PBE run on hcp lithium metal (space group P6_3/mmc, No. 194), +1.5% uniaxial strain along [0001] finished: volume = 20.4 Å³ per atom; vs lab value: unstrained Li (P63/mmc): volume 21.34 Å³/atom (78 K, diffraction)
WC run on perovskite KZnF3 (space group Pm-3m) finished: calculated band gap = 4.12 eV
PBEsol run on Ge1 Hf2 S2 Si1 (space group P-4m2, No. 115) finished: bulk modulus = 144 GPa
RPBE run on boron nitride (space group F-43m, No. 216), at 2 GPa finished: volume = 6.0 Å³ per atom; vs lab value: BN (F-43m) at ambient pressure: volume 5.91 Å³/atom (diffraction)
PET-OMAD-S (machine-learned potential) run on half-Heusler LiGaSi finished: bulk modulus = 61 GPa
PW91 run on zinc-blende GaSb (space group F-43m), -2.4% biaxial strain in the (001) plane finished: calculated smallest direct gap = 0.166 eV; vs lab value: unstrained GaSb (zincblende, F-43m): band gap 0.67 eV (300 K)
SevenNet-l3i5 (machine-learned potential) run on ordered In0.5Ga0.5N (space group R-3m, No. 166) finished: volume = 11.4 Å³ per atom
PW91 run on PtCu2 (space group I4/mmm) finished: density of states within about 0.2 eV of the Fermi level = 0.361 states/eV per atom, mean Fermi velocity = 8.024 10⁵ m/s